With revTPSS, we obtain for rock-salt hafnium carbide in Fm-3m (at 3 GPa) a density of states within about 0.2 eV of the Fermi level of 0.142 states/eV per atom.
Calculations on MnRhAs in P-62m with DFT-PBEsol yield a density of states within about 0.2 eV of the Fermi level of 0.479 states/eV per atom, a spin polarisation near the Fermi level of -68.04 % and a largest spin moment on one atom of 3.257 μB. Experimentally, it has an ordered moment of 3.55 μB (hexagonal Fe2P-type, for Mn, 6 K, neutron diffraction).
Calculations on Ti3HfCP3 in R3m (-1.5% strain applied along the [0001] axis) with revPBE yield a density of states within about 0.2 eV of the Fermi level of 0.501 states/eV per atom, an energy relative to the unstrained cell of 1.831 meV/atom and a uniaxial stress, positive in tension of -2.531 GPa.
With DFT-PBE, we obtain for PtNiSi2 in Pmn2_1 a density of states within about 0.2 eV of the Fermi level of 0.291 states/eV per atom.
With DFT-PBE, we obtain for CoNi4Cu5 in P-6m2 (at 20 GPa) a density of states within about 0.2 eV of the Fermi level of 0.825 states/eV per atom, a spin polarisation near the Fermi level of -23.73 % and a largest spin moment on one atom of 1.474 μB.
Calculations on TiNbRu2 in Fm-3m with r2SCAN+rVV10 (remark: doubtful) yield a density of states within about 0.2 eV of the Fermi level of 0.771 states/eV per atom.
With WC, we obtain for HfTiNbN3 in Imm2 a density of states within about 0.2 eV of the Fermi level of 0.356 states/eV per atom.
With DFT-PBEsol, we obtain for AuPd4 in R-3m (at the lattice parameters of AuAg4) a density of states within about 0.2 eV of the Fermi level of 1.864 states/eV per atom.